[vdW-DF-cx] rhombohedral BiFeO3 (space group R3c): compression modulus = 118 GPa; vs experiment: bulk modulus = 100 GPa (powder, synchrotron XRD in a diamond anvil cell at room temperature)
[DFT (r2SCAN)] CoP₃ skutterudite: unit-cell parameter a = 7.690 Å; vs experiment: a = 7.711 Å (diffraction)
[revTPSS] NdVO4 (space group I41/amd): volume = 14.6 Å3/atom; vs experiment: volume = 14.39 Å³/atom (diffraction)
[r²SCANh] seligmannite CuPbAsS₃: static dielectric constant = 17.2; vs experiment: static permittivity = 40 (seligmannite, 295 K, at 2 GHz)
[revPBE+D3] K₂SiO₃ (space group No. 14): unit-cell parameter a = 6.301 Å, cell length b = 12.839 Å, cell parameter along the c axis = 15.796 Å, beta = 107.54 deg
[LAK] Nb2SnC MAX phase (space group P63/mmc): elastic stiffness constant C33 = 251 GPa, elastic stiffness constant C44 = 96.3 GPa, elastic stiffness constant C66 = 77.1 GPa
[r²SCAN+D3] alpha-Co₂SiO₄ (remark: D3 may have made this false): unit-cell parameter a = 10.192 Å, cell length b = 5.971 Å, cell parameter along the c axis = 4.784 Å; vs experiment: a = 10.284 Å (powder XRD with Si standard, on the paper's own axes)
[BEEF-vdW] B1 LaSb: unit-cell parameter a = 6.587 Å; vs experiment: a = 6.488 Å (NaCl type)
[revTPSS] zinc-blende CdS (space group F-43m): unit-cell parameter a = 5.898 Å; vs experiment: a = 5.83 Å (cF8)
[r²SCAN with spin-orbit coupling] BiTeI (space group No. 156), cell and ions relaxed in r2SCAN+rVV10 (remark: by independent particles and with the shift to HSE06's gap, at long wavelengths): RI = 3.84, birefringence Δn = 0.673
[BEEF-vdW] Ni₃Ta (space group No. 11): magnetization M = 0.00 μB/atom
[r²SCAN0] MnAl2O4 spinel (space group Fd-3m): compression modulus = 213 GPa; vs experiment: bulk modulus = 200 GPa (single crystal, Brillouin scattering)
[DFT (r2SCAN)] InSb-I: formation energy from the elements = -0.25 eV/atom; vs experiment: formation enthalpy = -30.5 kJ/mol (cubic, 298 K)
[DFT (r2SCAN)] pyrite-type MnTe₂ (space group No. 205): unit-cell parameter a = 6.954 Å; vs experiment: a = 6.954 Å (pyrite)
[PBE+U] Cr₂Sr₃O₈ (space group No. 166): magnetization M = 0.15 μB/atom; vs experiment: Cr2Sr3O8 (monoclinic, orbitally ordered, C2/c): saturation moment per atom = 0.1515 μB (single crystal, in a saturating field, 1.5 K, pulsed high-field magnetisation)
[revPBE+D3] AlB2-type UB₂: magnetization M = 0.00 μB/atom
[vdW-DF-cx] cubic perovskite TiBaO₃: volume = 12.6 Å3/atom; vs experiment: volume = 13.61 Å³/atom (diffraction)
[r²SCAN0] Ba₃GeS₅ (space group No. 62): formation energy from the elements = -1.96 eV/atom
[G0W0 from HSE06] rocksalt VO, cell and ions relaxed in r2SCAN+U: computed min. direct gap = 3.70 eV
[DFT (PBEsol)] A15 V3Ir (space group Pm-3n): formation energy from the elements = -0.50 eV/atom
[BEEF-vdW] NbCsB₂O₆ (space group No. 31): volume = 15.5 Å3/atom; vs experiment: volume = 14.58 Å³/atom (diffraction)
[vdW-DF3-opt2] In₂BaO₄ (space group No. 14): computed E_g = 1.31 eV; vs experiment: band gap = 2.8 eV (monoclinic, powder, diffuse reflectance)
[HSEsol] Li3BO3 (space group P21/c): computed E_g = 7.26 eV
[DFT (PBEsol)] chalcopyrite CuGaS2 (space group I-42d), on the r2SCAN structure (remark: on the structure from r²SCAN): ε_inf = 8.73; vs experiment: electronic permittivity = 6.15 (298 K)
[PBE0] KBO₂ (space group No. 167): computed min. direct gap = 6.60 eV
[PET-OMat, Reuss's bound at 300 K, on a structure that the potential relaxed and DFT didn't] marcasite-type FeSe₂: compression modulus = 115 GPa; vs experiment: bulk modulus = 114.1 GPa (marcasite type (ferroselite), single crystal, 298 K, third-order Birch-Murnaghan fit, pressure derivative fixed at 4.6, X-ray diffraction under pressure)
[PBE0] double perovskite WCoBa₂O₆: magnetization M = 0.30 μB/atom; vs experiment: saturation moment per atom = 0.21 μB (in a saturating field, 1.6 K, pulsed-field magnetization)
[PBE+D3] SnZrS₃ (space group No. 62): computed min. direct gap = 0.79 eV; vs experiment: band gap = 1.21 eV (powder, optical measurement)
[revPBE+D3] m-GaTe: ε_inf = 11.9; vs experiment: electronic permittivity = 6.2
[r²SCAN0] normal spinel Al₂MgO₄ (remark: without LO-TO splitting): maximum zone-center phonon frequency (no LO-TO splitting) = 795 1/cm; vs experiment: highest zone-centre phonon = 768 cm⁻¹ (cubic spinel, single crystal, confocal Raman)
[r²SCAN+D4] MgBaF₄ (space group No. 36): isotropic shear modulus = 34.6 GPa, Young's modulus of a randomly oriented polycrystal = 87.4 GPa, aggregate Poisson's ratio = 0.262, elastic stiffness constant C11 = 144 GPa, elastic stiffness constant C12 = 34.8 GPa, elastic stiffness constant C13 = 67.2 GPa; vs experiment: shear modulus = 33.18 GPa (orthorhombic, 293 K, Hill average of single-crystal constants, ultrasonic pulse), Poisson's ratio = 0.269 (orthorhombic, 293 K, Hill average of single-crystal constants, ultrasonic pulse)
[HISS] V₂ZnBa₂O₈ (space group No. 14), at the r²SCAN equilibrium geometry: computed min. direct gap = 5.91 eV